First-principles data

Compound & Symmetry & System & Functional & Remark & Result & experiment \\
\hline
Cu2InGaO4 & R-3m, No. 166 & (1,1) superlattice & HSE06 hybrid DFT & - & mean electron mass 0.45 m_e & - \\
ScTiGa & P4/nmm, No. 129 & - & PBEsol+DMFT & - & largest lasting moment of a d shell in the paramagnet 0.367 μB; largest instantaneous moment of a d shell 1.679 μB; mass enhancement of the quasiparticles 1.260 & - \\
SrCaGe2N2 & P2_1/m, No. 11 & (2,2) superlattice & r2SCAN meta-GGA & - & mean distance from Ca to its 5 nearest neighbours 2.560 Å; mean distance from Sr to its 5 nearest neighbours 2.687 Å & - \\
zirconium oxide & P4_2/nmc, No. 137 & - & rigid-ion Morse (force field) & doubtful & volume 11.0 Å³/atom & volume = 11.16 Å³/atom (diffraction) \\
Hf2AuAl & I4/mmm, No. 139 & - & SOGGA & - & density of states within about 0.4 eV of the Fermi level 0.812 states/eV per atom & - \\
Zn2Cd2S2SeTe & P-4 & 2 + 2 superlattice & r2SCAN meta-GGA & - & median energy of the optical transitions 5.616 eV & - \\
ZrPtNiCd & F-43m, No. 216 & - & r2SCAN meta-GGA & - & computed band gap 0.00 eV & - \\
cubic calcium metagermanate perovskite & Pm-3m, No. 221 & - & DFT (PBEsol) & - & mean electron mass 0.20 m_e & - \\
Zr4Co3Ga & P4/mmm, No. 123 & - & MACE-MPA-0 (machine-learned potential) & - & bulk modulus 122 GPa & - \\
RbBrCl2 & R-3m & - & PBEsol+D3 & - & hole mass (harmonic mean over directions) 1.705 m_e & - \\
Ba2AlGaSn2H2 & P3m1, No. 156 & (2,2) superlattice & DFT (PBEsol) & - & computed band gap 0.53 eV & - \\
GdAl2 & P6/mmm, No. 191 & - & r2SCAN meta-GGA & - & density of states within about 0.4 eV of the Fermi level 0.416 states/eV per atom; spin polarisation near the Fermi level -20.12 %; largest spin moment on one atom 6.883 μB & - \\
ZrMnCoSn & F-43m, No. 216 & - & rev-vdW-DF2 & doubtful: it includes the strain energy of another functional's geometry & energy of formation -0.25 eV/atom & - \\
Hf2TiN & Cmmm, No. 65 & - & DFT (PBEsol) & - & volume 16.0 Å³/atom & - \\
post-perovskite calcium iridate & - & - & HSEsol & - & density of states within about 0.4 eV of the Fermi level 0.130 states/eV per atom; largest spin moment on one atom 0.539 μB & - \\
NiO2 & - & sheet, two layers, turned 180°, O over Ni & HSE06+D3 & - & lattice constant a 2.757 Å; mean distance to the nearest neighbour 1.846 Å; height between the outermost atoms 6.480 Å; spacing of the two layers' centres 4.610 Å & - \\
TiNiPt2AlGa & Pmm2 & 1 + 1 superlattice & PET-OMat-S (machine-learned potential) & - & volume 14.5 Å³/atom & - \\
Ca4CdSnPb & R-3m, No. 166 & (2,2) superlattice & MACE-MPA-0 (machine-learned potential) & - & shear modulus (Hill average) 20.23 GPa; Young's modulus (Hill average) 49.80 GPa; elastic constant C11 58.96 GPa; elastic constant C12 19.25 GPa; elastic constant C13 15.03 GPa; elastic constant C33 60.90 GPa & - \\
BaFeCoP2 & I-4m2, No. 119 & - & SOGGA & - & volume 16.9 Å³/atom & - \\
NbVCrAl & Ama2 & - & DFT (PBEsol) & - & computed band gap 0.00 eV & - \\
ordered Zn0.5Cd0.5As2 & P222_1, No. 17 & (2,2) superlattice & OFR2 & - & energy of formation -0.10 eV/atom & - \\
AuInGeS4 & I-4, No. 82 & - & HSE06 hybrid DFT & - & computed band gap 2.07 eV & - \\
WAs & Pnma, No. 62 & - & DFT-LDA & - & density of states within about 0.4 eV of the Fermi level 0.534 states/eV per atom & - \\
AgCuAuI2Br2 & P-4, No. 81 & (2,2) superlattice & MACE-MPA-0 (machine-learned potential) & doubtful: it relaxed to a cell whose proportions differ from the given one's by over 8% & energy of formation -0.32 eV/atom & - \\